Calculated properties

Crystal & Symmetry & Case & Method & Remark & Result & expt. \\
\hline
Ga3AlN4 & R-3m & - & HSE03 & - & theoretical lowest direct bandgap 2.750 eV & Ga3AlN4 (alloy, P63mc): band gap = 3.95 eV (film, 106 nm, 300 K, spectroscopic ellipsometry) \\
TiMoSi2 & C2/m & - & PET-MAD-S 1.6 (machine-learned potential) & - & arithmetic mean of the Voigt and Reuss shear moduli 56.11 GPa; Hill-averaged Young's modulus 150.3 GPa; Poisson's ratio (Hill) 0.340; longitudinal wave speed cL in a polycrystal 6.346 km/s; isotropic aggregate VS 3.127 km/s; elastic Debye temperature θD 429.0 K & - \\
BeS & P-3m1 & -2% biaxial strain in the (0001) plane & rVV10 & - & theoretical energy band gap 3.62 eV & unstrained BeS (F-43m): band gap = 5.5 eV \\
LaPt2PdSi2 & P-3m1 & - & r²SCAN & - & average volume per atom 18.1 A^3/atom & - \\
SrMgPdGe2 & I-4m2 & strained +1.5% in shear between [100] and [001] & PBEsol & - & frequency of the lowest Γ-point optical mode (negative values denote imaginary frequencies) 87.50 cm-1 & - \\
Sn5S4Te & C2/m & - & PET-OMAD-S (machine-learned potential) & - & bulk modulus 52 GPa & - \\
NaAgF2 & R-3m & - & r2SCAN+D4 & doubtful: it includes the strain energy of another functional's geometry & E_form -2.06 eV/atom & - \\
AgBS2 & I-42d & -3% biaxial strain parallel to (001) & PBEsol & - & strain energy per atom 11.07 meV per atom; direction-averaged in-plane stress σip (positive for tension) -3.849 GPa & - \\
HfCuSi2 & P4/nmm & +1.2% biaxial strain parallel to (001) & PBEsol & - & near-Fermi-level density of states (DOS, window half-width ≈ 0.2 eV) 0.416 states/eV per atom; strain energy per atom 3.296 meV per atom; direction-averaged in-plane stress σip (positive for tension) 2.890 GPa & - \\
In5GaAs3Sb3 & P3m1 & - & PBEsol & - & frequency of the lowest Γ-point optical mode (negative values denote imaginary frequencies) 23.53 cm-1; Tr(κL)/3 at 300 K 6.015 W/m·K; κL perpendicular to c at 300 K 6.444 W/m·K; κl,avg (300 K, no isotope scattering) 6.032 W/m·K & - \\
Zr3BN & R32 & - & SevenNet-0 (machine-learned potential) & - & C44 59.72 GPa; Poisson's ratio (Hill) 0.337; longitudinal wave speed cL in a polycrystal 5.853 km/s; isotropic aggregate VS 2.901 km/s; elastic Debye temperature θD 387.6 K & - \\
Ti2CoGa & F-43m & - & SevenNet-l3i5 (machine-learned potential) & - & E_form -0.28 eV/atom & - \\
Nb2CrMn & Fm-3m & uniaxial strain ε = -1% along [001] & SCAN+rVV10 & - & near-Fermi-level density of states (DOS, window half-width ≈ 0.2 eV) 0.815 states/eV per atom; mean Fermi velocity ⟨vF⟩ 4.168 10⁵ m/s; strain energy per atom 1.686 meV per atom; applied uniaxial stress (σ > 0 for tension) -3.938 GPa & - \\
SnZn3Se3Te & R3m & - & HSE06 & doubtful & theoretical lowest direct bandgap 0.778 eV & - \\
BaMgB2O5 & C2 & - & AK13 & doubtful & hole effective mass (harmonic mean over directions) 3.453 m_e & - \\
Au2SiS3 & Cmc21 & - & LDA & - & theoretical energy band gap 1.33 eV & - \\
Rh2Cu3 & I4/mmm & 8 GPa & PBEsol+DMFT & - & theoretical energy band gap 0.00 eV & - \\
Sr3Hf3Sb2P4 & P-1 & - & WC & - & theoretical energy band gap 0.00 eV & - \\
SiGe & P-3m1 & - & PBEsol & - & arithmetic mean of the Voigt and Reuss shear moduli 53.06 GPa; Hill-averaged Young's modulus 130.6 GPa; energy relative to zinc blende 10.30 meV per atom; Poisson's ratio (Hill) 0.231; empirically predicted hardness HV 8.011 GPa; longitudinal wave speed cL in a polycrystal 6.213 km/s & - \\
LaCo2In2B & P4/mmm & - & PBEsol & - & frequency of the lowest Γ-point optical mode (negative values denote imaginary frequencies) 91.59 cm-1 & - \\
CsRb2As & Fm-3m & - & r²SCAN & - & hole effective mass (harmonic mean over directions) 0.905 m_e & - \\
ZrCuSn & P63mc & - & HSE06 & - & bulk modulus 115 GPa & - \\
Cd2P2O7 & C2/m & - & rev-vdW-DF2+U & - & hole effective mass (harmonic mean over directions) 1.496 m_e & - \\
RhSn2 & Fm-3m & under biaxial strain of +2% in the (001) plane, other dimensions fixed & PBEsol & without LO-TO splitting & maximum zone-center phonon frequency (no LO-TO splitting) 147 cm-1 & - \\
Ta4Co3 & P6/mmm & - & TPSS & - & near-Fermi-level density of states (DOS, window half-width ≈ 0.2 eV) 0.924 states/eV per atom & - \\
CsRbIn2I6 & Cm & - & AM05 & doubtful & hole effective mass (harmonic mean over directions) 1.320 m_e & - \\
BaRu2BP & I4mm & - & vdW-DF & - & E_form -0.68 eV/atom & - \\
LiCu2BiS4 & I-42m & +1.5% biaxial strain in the (001) plane & PET-MAD-S 1.6 (machine-learned potential) & - & strain energy per atom 1.513 meV per atom; direction-averaged in-plane stress σip (positive for tension) 0.774 GPa & - \\
Al4N3P & P3m1 & at 3 GPa & PET-OMAD-S (machine-learned potential) & - & frequency of the lowest Γ-point optical mode (negative values denote imaginary frequencies) 116.4 cm-1 & - \\
Y2ZrP3 & Fmmm & - & r²SCAN & - & lattice parameter a 5.540 Å; lattice parameter b 5.541 Å; lattice constant c 16.57 Å; calculated density 4.725 g cm⁻³; nearest-neighbor distance averaged over all atoms 2.719 Å; average distance d_avg from Y to the 6 nearest atoms 2.783 Å & - \\
W4Mo2C3Si3 & P3m1 & - & PET-MAD-S 1.6 (machine-learned potential) & - & E_form -0.11 eV/atom & - \\
Mg2SiO4 & Cmc21 & at 15 GPa & MS1 & - & average volume per atom 8.2 A^3/atom & Mg2SiO4 (Pnma) at ambient pressure: volume = 10.37 Å³/atom (295 K, diffraction) \\